Volume: calculated and measured

### K2S3 (Cmc21)
| source | value | notes |
|---|---|---|
| HSE06 | 28.03 Å³/atom | calculated |
| PBE | 28.47 Å³/atom | calculated |
| PBEsol | 26.09 Å³/atom | calculated |
| experiment | 27.08 Å³/atom | diffraction |

### CaFe5As3 (P21/m)
| source | value | notes |
|---|---|---|
| r²SCAN+rVV10 | 14.95 Å³/atom | calculated |
| r2SCAN | 15.15 Å³/atom | calculated |
| experiment | 14.78 Å³/atom | 293 K, diffraction |

### C7H12INO (P-1)
| source | value | notes |
|---|---|---|
| r²SCAN+rVV10 | 9.2 Å³/atom | calculated |
| experiment | 9.99 Å³/atom | 293 K, diffraction |

### α-NaVO(PO4)
| source | value | notes |
|---|---|---|
| r²SCAN+U | 10.99 Å³/atom | calculated |
| r2SCAN | 10.98 Å³/atom | calculated |
| experiment | 11.10 Å³/atom | 293 K, diffraction |

### Ag2BiO3 (Pnna)
| source | value | notes |
|---|---|---|
| r2SCAN | 15.26 Å³/atom | calculated |
| experiment | 15.03 Å³/atom | diffraction |

### CuC2H3PO3·H2O (P21/c)
| source | value | notes |
|---|---|---|
| r²SCAN+U+rVV10 | 10.04 Å³/atom | calculated |
| r²SCAN+rVV10 | 10.04 Å³/atom | calculated |
| experiment | 10.53 Å³/atom | 296 K, diffraction |

### Ce2S3 (Pnma)
| source | value | notes |
|---|---|---|
| PBEsol | 22.05 Å³/atom | calculated |
| MACE-MPA-0 (machine-learned potential) | 23.16 Å³/atom | calculated |
| experiment | 24.27 Å³/atom | diffraction |

### TbFeO3 (Pnma)
| source | value | notes |
|---|---|---|
| HSE06 | 11.28 Å³/atom | calculated |
| LDA | 9.87 Å³/atom | calculated |
| r2SCAN | 11.27 Å³/atom | calculated |
| experiment | 11.39 Å³/atom | diffraction |

### AuPb2 (I4/mcm)
| source | value | notes |
|---|---|---|
| PBE | 26.91 Å³/atom | calculated |
| LDA | 24.56 Å³/atom | calculated |
| r2SCAN | 26.2 Å³/atom | calculated |
| experiment | 25.13 Å³/atom | diffraction |

### K2MnF5·H2O (P21/m)
| source | value | notes |
|---|---|---|
| r²SCAN+U | 13.34 Å³/atom | calculated |
| experiment | 13.51 Å³/atom | diffraction |

### C10H10Cl4N2Zn (P21/c)
| source | value | notes |
|---|---|---|
| r²SCAN+D3(BJ) | 12.2 Å³/atom | calculated |
| r²SCAN+D3(BJ)-ATM | 12.3 Å³/atom | calculated |
| rVV10 | 12.3 Å³/atom | calculated |
| experiment | 12.59 Å³/atom | 173 K, diffraction |

### KNb4O5F (P4/mmm)
| source | value | notes |
|---|---|---|
| r2SCAN | 13.2 Å³/atom | calculated |
| PBE | 13.48 Å³/atom | calculated |
| PBEsol | 12.99 Å³/atom | calculated |
| experiment | 13.15 Å³/atom | diffraction |

### (CS2)(S12) (R-3m)
| source | value | notes |
|---|---|---|
| BEEF-vdW | 30.75 Å³/atom | calculated |
| LDA | 22.42 Å³/atom | calculated |
| optB88-vdW | 25.03 Å³/atom | calculated |
| experiment | 25.30 Å³/atom | diffraction |

### NH4B3H8 (Cmcm)
| source | value | notes |
|---|---|---|
| r²SCAN+rVV10 | 7.2 Å³/atom | calculated |
| experiment | 7.75 Å³/atom | 150 K, diffraction |

### SrFe3(PO4)3 (Imma)
| source | value | notes |
|---|---|---|
| r²SCAN+U | 12.16 Å³/atom | calculated |
| experiment | 12.06 Å³/atom | diffraction |

### TbAg3(CN)6·3H2O (P63/mcm)
| source | value | notes |
|---|---|---|
| r²SCAN+rVV10 | 13.01 Å³/atom | calculated |
| experiment | 14.15 Å³/atom | 290 K, diffraction |